Benchmark for C8H4Cl12CuN6 (P-1)

Volume. In the lab it is 17.81 Å³/atom (296 K, diffraction). Calculations give 17.07 Å³/atom with r2SCAN+rVV10.